First-principles data

perovskite CaMnO3 (space group Pnma) / harmonic phonons (r²SCAN+U, with PBEsol+U's Born charges) / lowest ω_opt(Γ) (r2SCAN+U, < 0 if imaginary): 152 cm^-1 / ω_max(Γ) (r2SCAN+U, no LO-TO splitting): 764 cm^-1 / r2SCAN+U frequency of the lowest cell-doubling zone-boundary phonon (imaginary modes listed as negative): 106 cm^-1 / largest imaginary phonon frequency (r2SCAN+U, reported as negative, 0 if none): 0 cm^-1 / maximum phonon frequency ω_max calculated with r²SCAN+U: 772 cm^-1 / centroid of the r2SCAN+U phonon DOS: 367 cm^-1
Mg4NiO5 (space group R-3m) / harmonic phonons (r²SCAN+U, with PBEsol+U's Born charges) / lowest ω_opt(Γ) (r2SCAN+U, < 0 if imaginary): 43 cm^-1 / ω_max(Γ) (r2SCAN+U, no LO-TO splitting): 722 cm^-1 / r2SCAN+U frequency of the lowest cell-doubling zone-boundary phonon (imaginary modes listed as negative): 21 cm^-1 / largest imaginary phonon frequency (r2SCAN+U, reported as negative, 0 if none): 0 cm^-1 / maximum phonon frequency ω_max calculated with r²SCAN+U: 726 cm^-1 / centroid of the r2SCAN+U phonon DOS: 386 cm^-1
TlCuO (space group I-4m2) / r²SCAN+U, harmonic / lowest ω_opt(Γ) (r2SCAN+U, < 0 if imaginary): 9 cm^-1 / ω_max(Γ) (r2SCAN+U, no LO-TO splitting): 553 cm^-1 / r2SCAN+U frequency of the lowest cell-doubling zone-boundary phonon (imaginary modes listed as negative): -6 cm^-1 / maximum phonon frequency ω_max calculated with r²SCAN+U: 575 cm^-1
CaV2O4 (space group I41/a) / harmonic phonons (r²SCAN+U, with PBEsol+U's Born charges) / lowest ω_opt(Γ) (r2SCAN+U, < 0 if imaginary): 148 cm^-1 / ω_max(Γ) (r2SCAN+U, no LO-TO splitting): 661 cm^-1 / r2SCAN+U frequency of the lowest cell-doubling zone-boundary phonon (imaginary modes listed as negative): 56 cm^-1 / largest imaginary phonon frequency (r2SCAN+U, reported as negative, 0 if none): 0 cm^-1 / maximum phonon frequency ω_max calculated with r²SCAN+U: 665 cm^-1 / centroid of the r2SCAN+U phonon DOS: 362 cm^-1
Cu2ZnNiO4 (space group P4_122) / harmonic phonons (r²SCAN+U, with PBEsol+U's Born charges) / lowest ω_opt(Γ) (r2SCAN+U, < 0 if imaginary): 82 cm^-1 / ω_max(Γ) (r2SCAN+U, no LO-TO splitting): 578 cm^-1 / r2SCAN+U frequency of the lowest cell-doubling zone-boundary phonon (imaginary modes listed as negative): 48 cm^-1 / largest imaginary phonon frequency (r2SCAN+U, reported as negative, 0 if none): 0 cm^-1 / maximum phonon frequency ω_max calculated with r²SCAN+U: 584 cm^-1 / centroid of the r2SCAN+U phonon DOS: 305 cm^-1
CoMoO3(SeO3)·H2O (space group P-1) / harmonic phonons (r²SCAN+U, with PBEsol+U's Born charges) / lowest ω_opt(Γ) (r2SCAN+U, < 0 if imaginary): 78 cm^-1 / centroid of the r2SCAN+U phonon DOS: 596 cm^-1 / zero-point energy (r2SCAN+U): 110.7 meV atom⁻¹ / maximum phonon frequency ω_max calculated with r²SCAN+U: 3481 cm^-1
FeV2O6 (space group C2/c) / harmonic phonons (r²SCAN+U, with PBEsol+U's Born charges) / lowest ω_opt(Γ) (r2SCAN+U, < 0 if imaginary): -920 cm^-1 / ω_max(Γ) (r2SCAN+U, no LO-TO splitting): 1005 cm^-1 / r2SCAN+U frequency of the lowest cell-doubling zone-boundary phonon (imaginary modes listed as negative): -1231 cm^-1 / largest imaginary phonon frequency (r2SCAN+U, reported as negative, 0 if none): -1231 cm^-1 / maximum phonon frequency ω_max calculated with r²SCAN+U: 1064 cm^-1
Fe2O3 (space group C2/m), element: Fe / harmonic phonons (r²SCAN+U, with PBEsol+U's Born charges) / lowest ω_opt(Γ) (r2SCAN+U, < 0 if imaginary): 109 cm^-1 / ω_max(Γ) (r2SCAN+U, no LO-TO splitting): 714 cm^-1 / r2SCAN+U frequency of the lowest cell-doubling zone-boundary phonon (imaginary modes listed as negative): 67 cm^-1 / largest imaginary phonon frequency (r2SCAN+U, reported as negative, 0 if none): 0 cm^-1 / maximum phonon frequency ω_max calculated with r²SCAN+U: 760 cm^-1 / centroid of the r2SCAN+U phonon DOS: 366 cm^-1 [expt.: Fe2O3 (corundum-type alpha, R-3c): highest zone-centre phonon 614 cm⁻¹ (powder, Raman)]
marokite-type MgMn2O4 / harmonic phonons (r²SCAN+U, with PBEsol+U's Born charges) / lowest ω_opt(Γ) (r2SCAN+U, < 0 if imaginary): 47 cm^-1 / ω_max(Γ) (r2SCAN+U, no LO-TO splitting): 694 cm^-1 / r2SCAN+U frequency of the lowest cell-doubling zone-boundary phonon (imaginary modes listed as negative): 35 cm^-1 / largest imaginary phonon frequency (r2SCAN+U, reported as negative, 0 if none): 0 cm^-1 / maximum phonon frequency ω_max calculated with r²SCAN+U: 717 cm^-1 / centroid of the r2SCAN+U phonon DOS: 364 cm^-1
Cu2BeO3 (space group Pmmn) / harmonic phonons (r²SCAN+U+rVV10, with PBEsol+U's Born charges) / lowest ω_opt(Γ) (r2SCAN+U, < 0 if imaginary): 112 cm^-1 / ω_max(Γ) (r2SCAN+U, no LO-TO splitting): 936 cm^-1 / r2SCAN+U frequency of the lowest cell-doubling zone-boundary phonon (imaginary modes listed as negative): 26 cm^-1 / largest imaginary phonon frequency (r2SCAN+U, reported as negative, 0 if none): 0 cm^-1 / maximum phonon frequency ω_max calculated with r²SCAN+U: 943 cm^-1 / centroid of the r2SCAN+U phonon DOS: 397 cm^-1
3R-CuGaO2 / r²SCAN+U, harmonic / lowest ω_opt(Γ) (r2SCAN+U, < 0 if imaginary): 125 cm^-1 / ω_max(Γ) (r2SCAN+U, no LO-TO splitting): 722 cm^-1 / r2SCAN+U frequency of the lowest cell-doubling zone-boundary phonon (imaginary modes listed as negative): 49 cm^-1 / largest imaginary phonon frequency (r2SCAN+U, reported as negative, 0 if none): 0 cm^-1 / maximum phonon frequency ω_max calculated with r²SCAN+U: 765 cm^-1 / centroid of the r2SCAN+U phonon DOS: 349 cm^-1 [expt.: highest zone-centre phonon 729 cm⁻¹ (rhombohedral delafossite, Raman spectroscopy)]
Li2CrO3 (space group C2/c) / harmonic phonons (r²SCAN+U, with PBEsol+U's Born charges) / lowest ω_opt(Γ) (r2SCAN+U, < 0 if imaginary): 62 cm^-1 / ω_max(Γ) (r2SCAN+U, no LO-TO splitting): 685 cm^-1 / r2SCAN+U frequency of the lowest cell-doubling zone-boundary phonon (imaginary modes listed as negative): 109 cm^-1 / largest imaginary phonon frequency (r2SCAN+U, reported as negative, 0 if none): 0 cm^-1 / maximum phonon frequency ω_max calculated with r²SCAN+U: 738 cm^-1 / centroid of the r2SCAN+U phonon DOS: 409 cm^-1
PbV4O9 (space group P4/n) / harmonic phonons (r²SCAN+U, with PBEsol+U's Born charges) / lowest ω_opt(Γ) (r2SCAN+U, < 0 if imaginary): 67 cm^-1 / ω_max(Γ) (r2SCAN+U, no LO-TO splitting): 1014 cm^-1 / r2SCAN+U frequency of the lowest cell-doubling zone-boundary phonon (imaginary modes listed as negative): 31 cm^-1 / largest imaginary phonon frequency (r2SCAN+U, reported as negative, 0 if none): 0 cm^-1 / maximum phonon frequency ω_max calculated with r²SCAN+U: 1056 cm^-1 / centroid of the r2SCAN+U phonon DOS: 385 cm^-1
V2W2O11 (space group C2/m) / r²SCAN+U, harmonic / lowest ω_opt(Γ) (r2SCAN+U, < 0 if imaginary): 11 cm^-1 / ω_max(Γ) (r2SCAN+U, no LO-TO splitting): 1005 cm^-1 / r2SCAN+U frequency of the lowest cell-doubling zone-boundary phonon (imaginary modes listed as negative): -60 cm^-1 / largest imaginary phonon frequency (r2SCAN+U, reported as negative, 0 if none): -60 cm^-1 / maximum phonon frequency ω_max calculated with r²SCAN+U: 1092 cm^-1
Li4MoO5 (space group C2/c) / r²SCAN+U, harmonic / lowest ω_opt(Γ) (r2SCAN+U, < 0 if imaginary): -145 cm^-1 / ω_max(Γ) (r2SCAN+U, no LO-TO splitting): 823 cm^-1 / r2SCAN+U frequency of the lowest cell-doubling zone-boundary phonon (imaginary modes listed as negative): -141 cm^-1 / largest imaginary phonon frequency (r2SCAN+U, reported as negative, 0 if none): -145 cm^-1 / maximum phonon frequency ω_max calculated with r²SCAN+U: 836 cm^-1
CaCu2O2 (space group I4_1/amd) / r²SCAN+U, harmonic / lowest ω_opt(Γ) (r2SCAN+U, < 0 if imaginary): 49 cm^-1 / ω_max(Γ) (r2SCAN+U, no LO-TO splitting): 623 cm^-1 / r2SCAN+U frequency of the lowest cell-doubling zone-boundary phonon (imaginary modes listed as negative): -23 cm^-1 / largest imaginary phonon frequency (r2SCAN+U, reported as negative, 0 if none): -23 cm^-1 / maximum phonon frequency ω_max calculated with r²SCAN+U: 688 cm^-1
LiCu2O3 (space group Immm) / r²SCAN+U+rVV10, harmonic / lowest ω_opt(Γ) (r2SCAN+U, < 0 if imaginary): 196 cm^-1 / ω_max(Γ) (r2SCAN+U, no LO-TO splitting): 524 cm^-1 / r2SCAN+U frequency of the lowest cell-doubling zone-boundary phonon (imaginary modes listed as negative): -302 cm^-1 / largest imaginary phonon frequency (r2SCAN+U, reported as negative, 0 if none): -305 cm^-1 / maximum phonon frequency ω_max calculated with r²SCAN+U: 537 cm^-1
CuAl2O4 (space group I4_1/amd) / harmonic phonons (r²SCAN+U, with PBEsol+U's Born charges) / lowest ω_opt(Γ) (r2SCAN+U, < 0 if imaginary): 43 cm^-1 / centroid of the r2SCAN+U phonon DOS: 438 cm^-1 / zero-point energy (r2SCAN+U): 81.4 meV atom⁻¹ / maximum phonon frequency ω_max calculated with r²SCAN+U: 800 cm^-1 / harmonic C_V per unit volume at 298 K from r2SCAN with a Hubbard U correction: 3.05 MJ/(m³·K)
Cu2Ta4O11 (space group C2/c), element: Cu / r²SCAN+U, harmonic / lowest ω_opt(Γ) (r2SCAN+U, < 0 if imaginary): 28 cm^-1 / ω_max(Γ) (r2SCAN+U, no LO-TO splitting): 902 cm^-1 / r2SCAN+U frequency of the lowest cell-doubling zone-boundary phonon (imaginary modes listed as negative): -26 cm^-1 / largest imaginary phonon frequency (r2SCAN+U, reported as negative, 0 if none): -26 cm^-1 / maximum phonon frequency ω_max calculated with r²SCAN+U: 902 cm^-1
Cu2PdO3 (space group Cccm) / harmonic phonons (r²SCAN+U, with PBEsol+U's Born charges) / lowest ω_opt(Γ) (r2SCAN+U, < 0 if imaginary): 124 cm^-1 / ω_max(Γ) (r2SCAN+U, no LO-TO splitting): 652 cm^-1 / r2SCAN+U frequency of the lowest cell-doubling zone-boundary phonon (imaginary modes listed as negative): 49 cm^-1 / largest imaginary phonon frequency (r2SCAN+U, reported as negative, 0 if none): 0 cm^-1 / maximum phonon frequency ω_max calculated with r²SCAN+U: 656 cm^-1 / centroid of the r2SCAN+U phonon DOS: 348 cm^-1
BaNi2F6 (space group P-31m) / harmonic phonons (r²SCAN+U, with PBEsol+U's Born charges) / lowest ω_opt(Γ) (r2SCAN+U, < 0 if imaginary): 81 cm^-1 / ω_max(Γ) (r2SCAN+U, no LO-TO splitting): 459 cm^-1 / r2SCAN+U frequency of the lowest cell-doubling zone-boundary phonon (imaginary modes listed as negative): -10 cm^-1 / maximum phonon frequency ω_max calculated with r²SCAN+U: 486 cm^-1
LiCuO2 (space group I41/amd) / r²SCAN+U, harmonic / lowest ω_opt(Γ) (r2SCAN+U, < 0 if imaginary): 198 cm^-1 / ω_max(Γ) (r2SCAN+U, no LO-TO splitting): 550 cm^-1 / r2SCAN+U frequency of the lowest cell-doubling zone-boundary phonon (imaginary modes listed as negative): 138 cm^-1 / largest imaginary phonon frequency (r2SCAN+U, reported as negative, 0 if none): 0 cm^-1 / maximum phonon frequency ω_max calculated with r²SCAN+U: 583 cm^-1 / centroid of the r2SCAN+U phonon DOS: 364 cm^-1
Ag2Zn2Fe(PO4)3 (space group Cc), element: Ag / harmonic phonons (r²SCAN+U, with PBEsol+U's Born charges) / lowest ω_opt(Γ) (r2SCAN+U, < 0 if imaginary): 40 cm^-1 / ω_max(Γ) (r2SCAN+U, no LO-TO splitting): 1101 cm^-1 / r2SCAN+U frequency of the lowest cell-doubling zone-boundary phonon (imaginary modes listed as negative): 38 cm^-1 / largest imaginary phonon frequency (r2SCAN+U, reported as negative, 0 if none): 0 cm^-1 / maximum phonon frequency ω_max calculated with r²SCAN+U: 1127 cm^-1 / centroid of the r2SCAN+U phonon DOS: 432 cm^-1
Li7V2O6F3 (space group Cmcm) / harmonic phonons (r²SCAN+U, with PBEsol+U's Born charges) / lowest ω_opt(Γ) (r2SCAN+U, < 0 if imaginary): 52 cm^-1 / centroid of the r2SCAN+U phonon DOS: 387 cm^-1 / zero-point energy (r2SCAN+U): 71.9 meV atom⁻¹ / maximum phonon frequency ω_max calculated with r²SCAN+U: 919 cm^-1 / harmonic C_V per unit volume at 298 K from r2SCAN with a Hubbard U correction: 3.15 MJ/(m³·K)